r2SCAN+rVV10//rev-vdW-DF2 predicts that TaCl4 [C2/m] (remark: not checked against measurements) has a formation energy of -1.6 eV/atom. When it is measured, the formation enthalpy is -705 kJ/mol (monoclinic, 298 K).

r2SCAN+rVV10 gives a surface O atom (bonded to 3 Mo, and to Si of the adsorbate; 0.3 Å above the adsorbate-free surface's top heavy atom) beside reacted SiH4 (split into SiH3 (on O) and H (on Mo)) on Mo(110), with half a layer of O in threefold hollows (2×1) (coverage 0.89 per nm²) (remark: other products may be lower) a shortest bond length O-Mo of 2.13 Å, a longest bond length O-Mo of 2.22 Å and a bond length O-Si (to the adsorbate) of 1.68 Å.

r2SCAN predicts that a Zn atom (neighbours O at 1.89, 1.96 and 2.16 Å; H at 1.69 Å; nearest metal Ga at 2.64 Å; 1.69 Å from the defect) at an O vacancy holding one H (charge 0; as H on metal; the missing O was bonded to 2 In, 1 Ga and 1 Zn; nearest metals Zn at 2.1 Å, In at 2.2 Å, In at 2.2 Å, Ga at 2.2 Å and Zn at 3.4 Å) in a-In–Ga–Zn–O with cation ratio In:Ga:Zn = 2:1:3 (remark: not checked against measurements; a learned potential made the glass; the isotropic part lacks core polarization; this form is never the stable one in HSE06) has an isotropic ⁶⁷Zn hyperfine coupling of 41.9 MHz, a principal ⁶⁷Zn hyperfine value (smallest in size) of 37.8 MHz, a principal ⁶⁷Zn hyperfine value (middle in size) of 39.4 MHz and a principal ⁶⁷Zn hyperfine value (largest in size) of 48.6 MHz.

r2SCAN gives boron trapped by the ruthenium vacancy in RuSi [Pm-3m, cubic] (remark: not checked against measurements) a log10 of the vacancies per host atom needed to trap half of the B (100 °C) of -10.7, a log10 of the vacancies per host atom needed to trap half of the B (400 °C) of -6.5 and a log10 of the vacancies per host atom needed to trap half of the B (800 °C) of -4.5.

r2SCAN+rVV10 predicts that a capacitor at V = 0 (film: wurtzite Al₀.₆₇Sc₀.₃₃N (0001), both electrodes: TiN (111) with Ti termination) (8 cation planes thick, ordered alloy with zigzag chains of the rarer cation, rock-salt TiN strained to fit the film, abrupt single-domain model, with 1 N added for each outermost cation at its top interface, polarized away from the top interface) (remark: the same calculation in HSE06 missed its lab check; the electrode is strained by up to 5.6%; an electrode reconstructed) has an electron barrier (interface that the polarization points away from) of 2.09 eV, an electron barrier (interface that the polarization points toward) of 1.64 eV, a hole barrier (interface that the polarization points away from) of 1.15 eV and a hole barrier (interface that the polarization points toward) of 1.59 eV.

PBEsol gives NbSi₂ (amorphous) (melt-quenched) (remark: a learned potential made the glass) a density of 5.32 g/cm³ and a volume change from the P6222 crystal with as many atoms (uncertain by 0.5 points or more) of 7.3 %.

r2SCAN+rVV10//rev-vdW-DF2 gives RuO(CH3)F3 adsorbed on Ru(0001) (remark: the same calculation in rev-vdW-DF2 missed its lab check) a formation energy (against Ru(s), CH4(g), HF(g), H2O(g) and H2(g)) of 0.02 eV.

RPBE on rescaled r2SCAN geometries predicts that IrAl [Pm-3m, cubic] has a formation energy of -0.9 eV/atom. Measurements on it find a formation enthalpy of -185 kJ/mol (give or take 0.018, by direct synthesis calorimetry).

RPBE on r2SCAN geometries predicts that Hf solute atom at an Rh lattice site, coherent TB on (111), in Rh [Fm-3m, cubic] (remark: not checked against measurements) has a segregation energy (on the site nearest the fault plane, negative if bound) of -0.039 eV and a segregation energy (on the lowest site near the fault, negative if bound) of -0.113 eV.

r2SCAN+rVV10//rev-vdW-DF2 gives SiHBr₃ on Si-terminated HfSi(210) (b < c < a setting) (remark: the same calculation in rev-vdW-DF2 missed its lab check on binding energies; some starts fell apart, so it may be short-lived) a harmonic free energy of adsorption at 10 Pa (200 °C) of -0.79 eV, a harmonic free energy of adsorption at 10 Pa (300 °C) of -0.53 eV and a harmonic free energy of adsorption at 10 Pa (400 °C) of -0.28 eV.

rev-vdW-DF2 gives the reaction 1/2 [IrCl3]2(g) + 1/2 SiH3N(CH3)2(g) → Ir(s) + 1/2 SiHCl3(g) + 1/2 CH3NCH2(g) + 3/2 HCl(g) (remark: this method missed its lab check, putting depositions too far uphill) an electronic reaction energy of -2.38 eV, a reaction free energy with each gas at 1 bar (200 °C) of -3.42 eV, a reaction free energy with each gas at 1 bar (300 °C) of -3.61 eV and a reaction free energy with each gas at 1 bar (400 °C) of -3.81 eV.

transition-state theory on optB88-vdW//r2SCAN+rVV10 predicts that the reaction Hf(NMe2)4 → Hf(NMe2)3* + NMe2* (Hf(NMe2)4 = tetrakis(dimethylamido)hafnium) on amorphous HfO₂ with 6.7 OH per 100 Å² of surface (1.19 nm² cell, gas at 10 Pa) (remark: r2SCAN+rVV10 missed its lab check on sticking probabilities; crowded by its periodic images; includes a rearrangement of the surface; one patch of a glass that a learned potential made; the product can fall back, so it assumes a further step that takes 1 s; with estimated vibrations) has a log10 of the net rate per site in s⁻¹, ignoring competing reactions (150 °C) of -12.7, a log10 of the net rate per site in s⁻¹, ignoring competing reactions (250 °C) of -11.3, a log10 of the net rate per site in s⁻¹, ignoring competing reactions (350 °C) of -12.7 and a log10 of the net rate per site in s⁻¹, ignoring competing reactions (450 °C) of -13.8.

r2SCAN-D4/SMD//B3LYP-D4 with no outer waters predicts that the aqueous conversion of [WO(OH)3(H2O)2] (distorted octahedral, doublet) to [WO(OH)3(H2O)] (trigonal bipyramidal, doublet) (balanced by liquid water) (remark: not checked against measurements) has a standard Gibbs energy change at 25 °C of -7.8 kJ/mol.

PBEsol gives perovskite (CaTiO₃)_8 containing 5 substitutional Hf at Ti positions (one quasi-random cell, stress-free) (remark: not checked against measurements) an energy relative to 0.375 perovskite CaTiO3 + 0.625 perovskite CaHfO3 of 59.2 meV per formula unit.

LAK on r2SCAN geometries gives a Ga atom (bonded to 4 O; 2.76 Å from the defect) at interstitial H (charge -1; as H on metal; nearest metals Zn at 1.6 Å, Zn at 2.0 Å, In at 2.7 Å, Ga at 2.8 Å and Zn at 3.1 Å) in amorphous InGaZnO4 (cooled at 270 K/ps) (remark: such values missed their lab check; a learned potential made the glass; usually not the lowest form at this charge; includes a lasting rearrangement of the glass) a quadrupole coupling C_Q of ⁷¹Ga of -16.4 MHz.

HSE06-D3//r2SCAN+rVV10 gives ZrCl₄ on the (100)-(2×1) face of diamond with one H per dimer atom (coverage 0.99 per nm², intact) (remark: not checked against measurements) an adsorption energy (negative if bound) of -0.50 eV.

RPBE//rev-vdW-DF2 predicts that CH₃CH₂CH₂(a) → CH₃CH₂CH(a) + H(a) on NiSi(111)-Ni/Si (remark: not checked against measurements) has a reaction energy (each species adsorbed separately) of 0.31 eV.

one-shot HSE06 on r2SCAN+rVV10 orbitals and geometries predicts that a free-standing (100) film of 6 cation layers cut from polar orthorhombic (Pca21) Hf0.5Zr0.5O2 (polar axis c, Hf and Zr in alternate planes, at -3% biaxial strain, bare) (remark: not checked against measurements; the k-mesh can miss a band edge) has an ionisation energy (polarization's positive face) of 8.45 eV, an ionisation energy (polarization's negative face) of 8.63 eV, an electron affinity (polarization's positive face) of 3.16 eV, an electron affinity (polarization's negative face) of 3.34 eV and a calculated band gap (counting any surface states) of 5.3 eV.

PBE0-D3(BJ)//ωB97X-D3(BJ) predicts that the gas-phase dissociation ZnEt(NHtBu) → ZnEt + NHtBu (remark: not checked against measurements) has a bond dissociation energy at 0 K of 3.15 eV.

r2SCAN+rVV10 gives a surface Ga atom (bonded to 3 N; 0.5 Å below the surface's top heavy atom; one of 3 alike) of GaN(0001), with H on three in four of the top Ga atoms (remark: the slab has an unscreened polarization field) a bond length Ga-N of 1.88 Å.

PBEsol ΔSCF on r2SCAN+rVV10 geometries predicts that a Hf atom (in Cl3Hf; bonded to 3 Cl, and to 2 F of the surface) of reacted HfCl4 (split into Cl3FHf (with F from the slab, on F) and Cl (on Si)) on fluorine-passivated Si(111) surface with one F per outermost Si atom (coverage 0.87 per nm²) (remark: not checked against measurements; an idealized termination; other products may be lower; less sure for a transition metal in a compound) has a core-level Hf 4f7/2 binding-energy shift (relative to Hf bonded to 4 Cl in gaseous HfCl4) of -0.67 eV.

RPBE//r2SCAN+rVV10 gives the reaction Zr* + F* + HI(g) → ZrI* + HF(g) at a top Zr atom (originally bonded to 6 F) on β-ZrF4(100) (1.54 nm² cell) (remark: not checked against measurements) a reaction energy of the ligand's uptake of 0.59 eV.

ωB97M-V/SMD//B3LYP-D4 predicts that the second transition state in the aqueous cleavage of the Si-C bond of SiF3-CH3 (a cluster model of a low-k organosilicate) by OH⁻ (3 further explicit waters, etchant at 1 mol/L, associative path; at this point: Si-O forms, Si-C breaks and H transfer) has a Si-C Wiberg bond order (bond to the leaving group) of 0.35, an intrinsic atomic orbital charge on the central Si of 1.94 e, an intrinsic atomic orbital charge on the leaving C of -0.91 e and a Si-O Wiberg bond order (forming bond) of 0.42.

ωB97M-V//ωB97X-D3(BJ) gives the gas-phase dissociation GaH3(OMe2) → GaH3 + Me2O (remark: not checked against measurements) a bond dissociation energy at 0 K of 0.63 eV.